Simulation summary

Calculations on chalcopyrite As2SiZn (space group #122) with r²SCAN yield a volume of 21.5 Å³/atom. With r²SCAN, we obtain for Fe8Hf3Mn (space group #160) a density of 10.24 g/cm³, an energy above competing phases of -14 meV/atom, a cohesive energy of 5.18 eV/atom and a states at Fermi level of 0.37 per eV per atom. With r²SCAN, we obtain for the (321) surface of Fe8Co (space group I4/mmm) a surface energy of 2.73 J/m2. Calculations on FeGdSi (0 0 1) (space group #129) with r²SCAN yield a work function of 2.60 eV. With r²SCAN, we obtain for SSc4Se3 (space group #65) a formation energy of -1.89 eV/atom. With r²SCAN, we obtain for β-Mg24Y5 (remark: the magnetic order is undecided) a largest atomic moment of 0.13 μB, a magnetisation of 0.01 T and a size of the spin polarisation at Fermi level of 11 %. With r²SCAN+U+rVV10, we obtain for beta-Ni2O7P2 a largest atomic moment of 1.73 μB, a magnetisation of 0.00 T and a lead of parallel spins over the best other order of -4 meV per magnetic atom. Calculations on the (331) surface of Co2GaSn (space group Fm-3m) with r²SCAN yield a work function of 4.46 eV. Calculations on AlGa3N4 (space group #6) with derived from G0W0 from HSE06 yield a widening of HSE06's gap by G0W0 of 0.71 eV. With r²SCAN, we obtain for Al2CuTc (space group #123) a density of 6.73 g/cm³, an energy above competing phases of -12 meV/atom, a cohesive energy of 4.76 eV/atom and a states at Fermi level of 0.30 per eV per atom. Calculations on mcbirneyite (Cu3O8V2) with r²SCAN+U yield a volume of 11.9 Å³/atom. Experiment gives Cu3O8V2 (P-1) a volume of 11.98 Å³/atom (diffraction). With r²SCAN, we obtain for CaBeAsF (space group P4/nmm) a shear modulus of 45 GPa and a Young's modulus of 112 GPa. Calculations on Pb15TiO17 (space group Pmm2) with r²SCAN+rVV10 yield a magnetic moment of 0.00 μB/atom. Calculations on Zn4BeS5 (space group I-4) with r²SCAN yield a bulk modulus of 82 GPa. Calculations on MnP-type PdSi (space group #62) with r²SCAN yield a formation energy of -0.51 eV/atom. In the lab, PdSi (Pnma) shows a formation enthalpy of -0.3 eV/atom. Calculations on O6Sc2W (space group #136) with the RPA on a reaction (on r²SCAN's orbitals, with some energies from r²SCAN) (remark: from its rivals) yield a mean voltage with Li down to 0.05 V by the RPA of 1.70 V. With r²SCAN, we obtain for VOF2 (space group Cc) (bands: r2scan) a width W of the frontier d bands of 0.90 eV, a strongest hopping in the frontier d bands of 0.110 eV and a spread of the frontier d orbitals' levels of 0.00 eV. Calculations on Cs3CoI5 (space group Pnma) with r²SCAN+U+rVV10 yield a magnetic moment of 0.00 μB/atom. With r²SCAN, we obtain for BiS4Sc6 (space group #63) a volume of 19.7 Å³/atom. Calculations on IrLaO5 (space group #2) with r²SCAN yield a density of 6.62 g/cm³, an energy above competing phases of 147 meV/atom, a cohesive energy of 5.26 eV/atom and a states at Fermi level of 0.15 per eV per atom. With diffusion Monte Carlo on cohesion (with LDA's fixed nodes, against r²SCAN+rVV10), we obtain for ZrSe2Cl2 (space group C2/m) a correction by diffusion Monte Carlo to the cohesive energy of -0.15 eV per atom. With r²SCAN, we obtain for Se3TeZn4 (space group #121) a magnetic moment of 0.00 μB/atom. With r²SCAN+U+rVV10, we obtain for Fe19Si12O48 (space group P-1) a volume of 10.9 Å³/atom. With r²SCAN+rVV10, we obtain for Cl3La3N2 (space group #63) a formation energy of -2.32 eV/atom.